{"compound": "tetragonal ZnCdHg", "space_group": "I4mm, tetragonal", "method": "r²SCAN+rVV10", "shear modulus [GPa]": 14, "elastic modulus (E) [GPa]": 38}
{"compound": "KLa2Ga3Ge5As4O2", "space_group": "P2/m", "method": "HSE06", "total magnetic moment per atom [μB/atom]": 0.0}
{"compound": "monoclinic Bi3LuO6", "space_group": "Pc, monoclinic", "method": "r²SCAN", "formation energy with respect to competing phases [meV atom⁻¹]": 50}
{"compound": "ZnAl2SnN4", "space_group": "P-42m", "method": "r²SCAN", "theoretical bandgap energy [eV]": 2.0}
{"compound": "ZnV2O6", "space_group": "Pbcn", "expt.": "ZnV2O6 (C2): volume 11.07 Å³/atom (diffraction)", "method": "r²SCAN", "average volume per atom [Å^3/atom]": 10}
{"compound": "orthorhombic Hf2Pb3S7", "space_group": "Pnma, orthorhombic", "method": "HSE06, on the structure from r²SCAN+rVV10", "HSE06 electronic dielectric constant": 8.28}
{"compound": "cubic GaTi7C8", "space_group": "Fm-3m, cubic", "method": "r²SCAN", "total magnetic moment per atom [μB/atom]": 0.0}
{"compound": "Tm2O3", "space_group": "R-3c", "expt.": "Tm2O3 (Ia-3): volume 14.43 Å³/atom (diffraction)", "method": "HSE06", "average volume per atom [Å^3/atom]": 14}
{"compound": "MgAlF5", "space_group": "C2/c", "method": "r²SCAN", "electronic dielectric constant": 1.92, "lowest Γ-point optical vibrational wavenumber [cm-1]": 60, "highest phonon frequency at Γ with the non-analytical term correction [cm-1]": 846}
{"compound": "Ca4In2N", "space_group": "I41/amd", "method": "PBEsol", "B0 [GPa]": 48}
{"compound": "tetragonal Be2Ir", "space_group": "I4/mmm, tetragonal", "method": "r²SCAN", "theoretical bandgap energy [eV]": 0.0}
{"compound": "rhombohedral Fe3Y", "space_group": "R-3m, rhombohedral", "method": "r²SCAN", "B0 [GPa]": 109}
{"compound": "triclinic iron(III) titanate", "space_group": "P-1, triclinic", "method": "r²SCAN+U", "maximum local magnetic moment [μ_B]": 3.86, "Js [T]": 0.00, "energy change from FM to the most stable non-FM ordering [meV per magnetic atom]": -164}
{"compound": "rhombohedral HgMgS2", "space_group": "R-3m, rhombohedral", "method": "HSEsol", "theoretical minimum direct band gap [eV]": 2.97, "theoretical SOC-corrected band gap [eV]": 2.35, "mass per unit volume [g/cm3]": 5.07, "formation energy with respect to competing phases [meV atom⁻¹]": 86}
{"compound": "TeO2", "space_group": "P212121", "method": "the Bethe-Salpeter equation for an X-ray absorption spectrum (on r²SCAN's bands)", "σ_abs at the first O K-edge XAS peak (BSE) [Mb]": 2.63}
{"compound": "K3LiMg2Ge2O8", "space_group": "Pca21", "system": "temperature: 300", "method": "Boltzmann equation in r²SCAN+rVV10", "mean relative phonon linewidth at 300 K (BTE, r2SCAN) [%]": 4.00, "proportion of κL due to wave-like phonon tunnelling at 300 K (Boltzmann equation, r2SCAN) [%]": 45.00}
{"compound": "monoclinic In3S2", "space_group": "C2/m, monoclinic", "method": "r²SCAN", "total magnetic moment per atom [μB/atom]": 0.0}
{"compound": "AgScTe2", "space_group": "P63mc", "system": "temperature: 300", "method": "r²SCAN", "r2SCAN BTE lattice thermal conductivity along c at 300 K [W/(m K)]": 0.92}
{"compound": "Hg2AsI", "space_group": "I-42d", "method": "HSE06+D3", "total magnetic moment per atom [μB/atom]": 0.0}
{"compound": "monoclinic TiAlCaN3", "space_group": "Cc, monoclinic", "system": "(100) face", "method": "r²SCAN", "remark": "may be polar", "γ_surf [J m⁻²]": 1.7}
{"compound": "orthorhombic CuPdBa", "space_group": "Pmmm, orthorhombic", "system": "no spin", "method": "r²SCAN+rVV10", "mass per unit volume [g/cm3]": 6.93, "cohesive energy (E_coh) [eV per atom]": 3.88, "total density of states (TDOS) at EF [per eV per atom]": 0.386}
{"compound": "tetragonal RhNiLiSb", "space_group": "P4/nmm, tetragonal", "method": "r²SCAN", "average volume per atom [Å^3/atom]": 14}
{"compound": "tetragonal trimagnesium diarsenide", "space_group": "P4_2/nmc, tetragonal", "expt.": "Mg3As2 (Pn-3m): volume 22.70 Å³/atom (diffraction)", "method": "r²SCAN+rVV10", "average volume per atom [Å^3/atom]": 24}
{"compound": "monoclinic Mo2WKTe3", "space_group": "P2_1/m, monoclinic", "method": "r²SCAN", "shear modulus [GPa]": 19, "elastic modulus (E) [GPa]": 47}